As measured, ReO3 (Pm-3m) has a shear modulus of 110.4 GPa (cubic, 300 K, Hill average from single-crystal elastic constants, ultrasonic pulse), a C11 of 570 GPa (ReO3 type, single crystal, 303 K, free vibration resonance), a C12 of 7 GPa (ReO3 type, single crystal, 303 K, free vibration resonance) and a C44 of 68 GPa (ReO3 type, single crystal, 303 K, free vibration resonance). GGA-PBE gives cubic ReO3 in Pm-3m an average electron speed at the Fermi level of 8.521 10⁵ m/s, a polycrystalline shear modulus in the Voigt-Reuss-Hill approximation of 127.8 GPa, a Young's modulus E in the Hill approximation of 326.1 GPa, a C11 of 621.6 GPa, a C12 of 53.55 GPa and a C44 of 69.82 GPa.
LDA predicts that Cd2SeTe in P3m1 (-1.5% biaxial strain in the (11-20) plane) has an atomic volume of 30 Å³ per atom.
GGA-PBEsol predicts that PbSiGe2 in P-4m2, No. 115 has a bulk modulus of 56 GPa.
GGA-PBE predicts that C15 TaCo2 has a near-Fermi-level density of states (DOS, window half-width ≈ 0.2 eV) of 1.422 states/eV per atom, a near-EF spin polarization of -20.34 % and a largest local spin magnetic moment μ_spin of 0.337 Bohr magnetons.
GGA-PBE predicts that RbBr2F in P4/mmm, No. 123 has an atomic volume of 32 Å³ per atom.
GGA-PBEsol gives Sc4Ga3N7 in Cm, No. 8 (lattice fixed to that of Sc4In3N7) (remark: doubtful) an average electron effective mass of 0.78 m_e.
GGA-PBE predicts that NbSi4C4Sn in Imm2, No. 44 has an atomic volume of 13 Å³ per atom.
GGA-PBE gives AuCoIn2Sn6 in C2 (remark: doubtful) a near-Fermi-level density of states (DOS, window half-width ≈ 0.2 eV) of 0.500 states/eV per atom.
As measured, unstrained NiSb (P63/mmc) has a volume of 17.28 Å³/atom (diffraction). GGA-PBEsol predicts that breithauptite (NiSb) in P63/mmc, No. 194 (+2% (0001) biaxial strain) has an atomic volume of 17 Å³ per atom.
MS2 predicts that Be2InN2Cl in P-6m2, No. 187 has a computed smallest direct gap of 1.118 eV.
LDA gives GeBi2Sb2Te7 in P-3m1, No. 164 (remark: doubtful: the gap is so narrow that the bands may be inverted) a directionally averaged hole effective mass (harmonic mean) of 0.072 m_e.
AM05 gives rorisite (CaFCl) in P4/nmm, No. 129 a bulk modulus of 55 GPa.
PET-OMAD-S (machine-learned potential) predicts that In3PAsSb in Imm2, No. 44 (-0.75% (001) biaxial strain) has an atomic volume of 29 Å³ per atom.
GGA-PBE predicts that GaAl2As3 in I-4m2, No. 119 (-1% (001) biaxial strain) has a strain energy per atom of 1.666 meV atom⁻¹ and a mean biaxial stress (tension positive) of -1.108 GPa.
GGA-PBEsol predicts that Pb2HfSnO6 in I4mm, No. 107 (under an applied pressure of 6 GPa) has an average electron effective mass of 0.30 m_e.
SevenNet-l3i5 (machine-learned potential) predicts that MgZr2O5 in Cmcm, No. 63 has a formation energy per atom of -3.2 eV/atom.
GGA-PBEsol gives TiCoCuAl in P4mm, No. 99 an atomic volume of 13 Å³ per atom.
GGA-PBEsol predicts that ordered Sn0.2Si0.8C in R3m, No. 160 (uniaxial strain ε = -1.5% along [11-20]) has a directionally averaged hole effective mass (harmonic mean) of 0.595 m_e, a strain energy per atom of 3.257 meV atom⁻¹ and a stress along the uniaxial loading direction (positive for tension) of -6.085 GPa.
Experimentally, YTaO4 (phase not stated) at ambient pressure has an optical gap of 5.0 eV (luminescence excitation spectrum). GGA-PBEsol gives YTaO4 in P-4m2, No. 115 (under an applied pressure of 1.5 GPa) a computed band gap Eg of 2.3 eV.
r²SCAN gives HfRu3AlN3 in P-6m2 an atomic volume of 12 Å³ per atom.
MACE-MPA-0 (machine-learned potential) gives Hf3Nb3Si2 in R32, No. 155 a C44 of 83.21 GPa.
PET-OMat-S+D3(BJ) (machine-learned potential) predicts that ordered ZnSe0.4Te0.6 in I-4m2, No. 119 has a lowest zone-centre optic mode frequency (negative when imaginary) of 40.93 1/cm.
GGA-PBEsol gives Pb3ZrSn2O9 in Cm, No. 8 a formation energy per atom of -1.8 eV/atom.
PBE+D3(BJ) predicts that BiGa3Al2N6 in P3m1 (remark: doubtful: it includes the strain energy of another functional's geometry) has a formation energy per atom of -0.6 eV/atom.
AM05 predicts that AgInSn2 in C2/m, No. 12 has an atomic volume of 24 Å³ per atom.
Measurements on CoPd (Fm-3m) find a saturation moment per atom of 1.16 μB (extrapolated to 0 K and infinite field, magnetic induction). GGA-PBE gives CoPd in Fd-3m, No. 227 a magnetization M of 1.1 μB/atom.
PBE+D3(BJ) gives Ag2Ga2Se3Te in P3m1, No. 156 (remark: doubtful) a near-Fermi-level density of states (DOS, window half-width ≈ 0.2 eV) of 0.215 states/eV per atom.
PW91 gives Pb6O in P-31c (-2% biaxial strain in the (0001) plane) a near-Fermi-level density of states (DOS, window half-width ≈ 0.4 eV) of 0.435 states/eV per atom.
rev-vdW-DF2 predicts that WCrS2Se2 in P3m1, No. 156 (+1.12% shear, axes [11-20] and [0001]) (remark: doubtful: the gap is so narrow that the bands may be crossed or inverted) has a computed band gap Eg of 0.1 eV.
Measurements on unstrained SiC (R3m) find a volume of 10.36 Å³/atom (diffraction). LDA predicts that 4H-SiC (-3.6% (0001) biaxial strain) has an atomic volume of 9 Å³ per atom.
GGA-PBEsol predicts that GeSi3C3Sn in C2 (remark: doubtful: the gap is so narrow that the bands may be inverted) has an average electron effective mass of 0.23 m_e.
GGA-PBE predicts that Te3MoO12 in R-3, No. 148 has a computed smallest direct gap of 1.799 eV.